First-principles data

Task: estimate the r²SCAN result for perovskite MoCaO₃.
Answer: total magnetic moment per atom 0.00 μ_B/atom

Task: estimate the r²SCAN result for YMgCu4 (F-43m).
Answer: ρ_calc 6.62 g/cm3, energy relative to competing phases -33 meV per atom, cohesive energy per atom 3.79 eV/atom and density of states at the Fermi energy 0.39 per eV per atom

Q: What does r2SCAN+rVV10 give for PbS3 (P21/m)?
A: The cell volume per atom is 25.4 Å³ per atom.

Task: estimate the r2SCAN+rVV10 result for a (11̄0)-oriented triclinic Te₂O₃F₂ surface (#2).
Answer: surface energy γ 0.34 J/m²

Task: estimate the the study of doping limits (r2SCAN+rVV10, against HSE06's band edges) result for Tl9SbTe6 (I4).
Answer: n-type doping limit below the conduction band minimum 0.47 eV and p-type Fermi-level pinning energy above the valence-band maximum -0.22 eV

Task: estimate the r²SCAN result for a (112̄1)-oriented hexagonal AuMgY surface (#189).
Answer: surface energy γ 1.09 J/m²

Task: estimate the r²SCAN result for hexagonal OsNd₆Te₂ (#189).
Answer: ΔHf -0.80 eV/atom

Q: What does band alignment in G0W0 (on r2SCAN's bands) give for a (0001)-oriented rhombohedral SnCa₃Se₄ surface (#166)?
A: The IP (G0W0) is 5.33 eV and the G0W0 electron affinity of the most stable surface is 2.83 eV.

Task: estimate the r²SCAN result for tetragonal ThAsS (#129).
Answer: total magnetic moment per atom 0.00 μ_B/atom

Q: What does r2SCAN+rVV10 give for CdI2-type ZrTe₂?
A: The ΔHf is -1.05 eV/atom.
Experimentally, ZrTe2 (P-3m1) has a formation enthalpy of -294.1 kJ/mol, or -1.016 eV/atom (powder, 298.15 K, fluorine combustion calorimetry).

Task: estimate the r²SCAN result for orthorhombic RhHfSi (#62).
Answer: modulus of elasticity in shear 108 GPa and Young's modulus E 276 GPa

Q: What does the study of adsorption in HSE06 (starting from r2SCAN's structures) give for a (100)-oriented tetragonal MnPrO₄ surface (#141)?
A: The ΔE_ads(OH) at the HSE06 level is 2.16 eV.

Task: estimate the the study of adsorption in HSE06 (starting from r2SCAN's structures) result for a (010)-oriented monoclinic HgAg₂GeS₄ surface (#7).
Answer: ΔE_ads(CO) at the HSE06 level -0.16 eV

Q: What does an estimate of Ce³⁺'s light (r2SCAN+U ΔSCF and a learned potential's force constants) give for monoclinic LuSeO₃F (#14)?
A: The predicted Stokes shift ΔS of the Ce³⁺ activator is 0.36 eV and the estimated spectral width of each of the two luminescence bands of trivalent cerium at 300 K is 250 meV.

Q: What does r2SCAN+rVV10 give for orthorhombic Cu₂SiTe₂Se (#36)?
A: The ρ_calc is 5.69 g/cm3, the energy relative to competing phases is 63 meV per atom and the cohesive energy per atom is 3.61 eV/atom.

Task: estimate the r2SCAN+rVV10 result for monoclinic AlTbSi₂O₇ (#14).
Answer: cell volume per atom 10.7 Å³ per atom

Task: estimate the HSE06 result for rhombohedral Bi₃AsSe₃ (#160).
Answer: calculated E_gap 0.05 eV

Task: estimate the r²SCAN result for RuGa2 (Fddd).
Answer: cell volume per atom 14.0 Å³ per atom

Q: What does r2SCAN+rVV10 give for a (211)-oriented cubic Ru₂HfSc surface (#225)?
A: The surface energy γ is 2.85 J/m².

Task: estimate the r2SCAN, against HSE06's band edges result for Li incorporated on the Pb sublattice (LiPb) in monoclinic TiZr₄Pb₅O₁₅ (#8).
Answer: acceptor transition level relative to the valence band maximum 0.22 eV and distance of the deepest charge transition level from the closer band edge 0.22 eV

Task: estimate the PBEsol result for rhombohedral CuSrBaSi (#160).
Answer: ρ_calc 4.08 g/cm3, energy relative to competing phases -2 meV per atom and density of states at the Fermi energy 0.83 per eV per atom

Task: estimate the PBEsol result for the (110) surface of Li2RhGa (F-43m).
Answer: E_vac − EF 3.73 eV

Task: estimate the r²SCAN result for a neutral Cu-site vacancy (VCu) in tetragonal Cu₄UThSi₄ (#123).
Answer: change in total supercell magnetisation on introducing a vacancy 0.00 μB

Task: estimate the r²SCAN result for a (011)-oriented orthorhombic Ga₄CaBaO₈ surface (#44).
Answer: surface energy γ 1.23 J/m²